Calculated properties

Mg2LiNi3In2 (P-4m2); DFT (PBEsol); heat of formation: -0.23 eV/atom
SnGe2Si21 (Cmm2); GFN1-xTB (tight binding); longitudinal sound velocity vl (polycrystalline): 6.925 km/s; transverse wave speed cT in a polycrystalline solid: 3.578 km/s; Debye characteristic temperature from elastic data: 415.5 K
(0001)-oriented ScAu3 surface (P6_3/mmc), slab thickness = 7.2 Å; DFT (r2SCAN); workfunction: 4.27 eV
(11-20)-oriented LiNiSSe surface (P3m1), slab thickness = 5.2 Å; DFT (PBE); workfunction: 4.85 eV
As2S2Se (I41md); rev-vdW-DF2; heat of formation: -0.04 eV/atom
In2GaP3 (P3m1), neutral In-on-P antisite (next to 4 In), under +0.5% of biaxial strain in the (0001) plane ({111} on the underlying cubic axes), 24-atom cell, from the pure elements; DFT (PBEsol) (remark: doubtful); energy of formation: 2.20 eV
GeO2 (P6422); rigid-ion Morse (force field); cell volume per atom: 17.1 Å3/atom; vs expt.: GeO2 (P42/mnm): volume = 9.22 Å³/atom (diffraction)
Au2CuSn (P4mm), (110) surface, 5.0 Å film; DFT (r2SCAN); DOS within ~0.2 eV of EF: 0.478 states/eV per atom
SrB4S7 (Pmn21), La substituting for Sr, 1 in 4; PET-OMat-S (machine-learned potential); substitution energy: -0.28 eV
(110)-oriented Co3Pd2 surface (I4/mmm), slab thickness = 3.7 Å; DFT (PBE); computed band gap: 0.00 eV
ZnTe (P63mc), neutral Zn-on-Te antisite (site 1 of 2), 32-atom cell; DFT (PBEsol); mean outward displacement of first-shell atoms from the defect site: -0.068 Å; max. displacement of host atoms: 0.124 Å
ZrTiGe2Si2 (F222), (110) surface, 4.4 Å film; DFT (PBEsol); DOS within ~0.2 eV of EF: 0.470 states/eV per atom
TiVSi2 (Immm), (100) surface, 6.8 Å film; RPBE; DOS within ~0.2 eV of EF: 0.788 states/eV per atom
Y2In2AlGa3O12 (R3); DFT (PBEsol); direction-averaged hole mass mh (harmonic mean): 1.900 m0; YInGa2O6–YInAl2O6 mixing energy (R3 endmembers as reference): -0.051 meV per atom
Ta3W2C5 (Immm); DFT (PBEsol); cell volume per atom: 10.7 Å3/atom
YScAl2O6 (R3); r2SCAN+rVV10; Debye characteristic temperature from elastic data: 699.2 K
aluminum phosphide (AlP), film with its surfaces parallel to the (110) planes, ca. 10 Å thick; DFT (PBEsol); VBM depth below vacuum: 5.71 eV
HgPSe3 (C2/c), two-dimensional crystal, 1 ML; r2SCAN+D3(BJ); average distance from each atom to its closest neighbor: 2.256 Å; geometric thickness (center to center of the outermost atoms): 4.254 Å; a: 6.485 Å; unit-cell edge length b: 6.711 Å
CdZn3S2Se2 (P3m1); DFT (PBE); direction-averaged hole mass mh (harmonic mean): 0.337 m0; polycrystalline shear modulus in the Voigt-Reuss-Hill approximation: 24.40 GPa; E_VRH: 64.07 GPa; elastic stiffness coefficient c11: 88.97 GPa; elastic stiffness coefficient c12: 41.39 GPa
ZrSnS4, two-dimensional crystal; hybrid DFT (HSE06); conduction band minimum below the vacuum level: 6.13 eV
Sc2InAlN4 (Cm), neutral Al-on-Sc antisite (AlSc) (site 1 of 2), 32-atom supercell, referenced to the pure elements; r2SCAN+rVV10 (remark: doubtful: it includes the strain energy of another functional's geometry); energy of formation: 2.23 eV
Cs2H6SnO6 (R-3); DFT (PBE); effective mass of electrons: 0.44 m0
β-Si3N4 (P63/m), C substituting for N (site 2 of 2), 12.5% C; DFT (PBEsol); a: 7.654 Å; cell length c: 2.949 Å; ⟨dNN⟩ (dopant site, 3-fold coordination): 1.799 Å; relative change in mean atomic volume: 2.654 %
Ca4Hf3ZrTe12 (P-1); PET-MAD-S 1.6 (machine-learned potential); polycrystalline shear modulus in the Voigt-Reuss-Hill approximation: 23.34 GPa; E_VRH: 59.63 GPa; maximum zone-centre phonon frequency ω_max of the modelled cell: 200.4 cm⁻¹; CaHfTe3–CaZrTe3 mixing energy (Pnma endmembers as reference): -0.222 meV per atom
Ta3TiC4 (Cmmm), neutral Ti monovacancy (VTi), 32-atom supercell, referenced to the pure elements; DFT (PBEsol); energy of formation: 5.64 eV
ZrRuN2 (R-3m), (11-20) surface, 9.9 Å film; MACE-MPA-0 (machine-learned potential); surface energy γ: 1.44 J m⁻²
ordered K2Se1.5S1.5 (P1); DFT (PBE); computed band gap: 0.92 eV
ordered Si0.5Ge0.5 (R3m), neutral Ge monovacancy (VGe) (next to 4 Si), 32-site supercell, μ_Ge at the Ge-rich limit; SevenNet-0 (machine-learned potential); energy of formation: 2.34 eV
In2Ga4As5Sb (P3m1); r2SCANh (remark: doubtful: the step to a band edge, which was taken from another method's bands, may not hold here); computed highest occupied to lowest unoccupied eigenvalue gap: 0.072 eV
BiSb3PO4Cl (Cm); MACE-MPA-0 (machine-learned potential); heat of formation: -1.02 eV/atom
Mo3Al (Immm), (010) surface, 8.8 Å film; DFT (LDA) (remark: doubtful: it includes the strain energy of another functional's geometry); surface energy γ: 2.75 J m⁻²
AgAlTe2 (I-42d), In substituting for Al, 1 in 10; PET-OMat-S (machine-learned potential); substitution energy: 0.30 eV